Calculated properties

LiCuIn2Te4 (I-4); r²SCAN+rVV10; V/N 31 Å^3/atom
TiGeRuO6 (Pc); DFT-r2SCAN; V/N 10 Å^3/atom
ordered Zr0.75Ti0.25B2 (Fmmm); DFT-r2SCAN; V/N 10 Å^3/atom
Sb2O3 (C2/c); r²SCAN+U+rVV10; V/N 20 Å^3/atom [measured: Sb2O3 (Fd-3m): volume = 17.10 Å³/atom (diffraction)]
Mg3AgSb3 (P3m1); r²SCAN+rVV10; V/N 25 Å^3/atom
Sn2(PO4)F (P21/c), no spin; r²SCAN+rVV10; V/N 17 Å^3/atom
Al2WO5 (C2); DFT-r2SCAN; V/N 9 Å^3/atom
GaBAs2 (I-42d); r²SCANh; V/N 18 Å^3/atom
KCdAs (Pnma); DFT-r2SCAN; V/N 26 Å^3/atom
Ti2AuZnSb3 (P42/mmc); r²SCAN+rVV10; V/N 21 Å^3/atom
CoMnFe2V2O10 (Pmc21); r²SCAN+U; V/N 13 Å^3/atom
CuAl2VN4 (I-42m); DFT-r2SCAN; V/N 11 Å^3/atom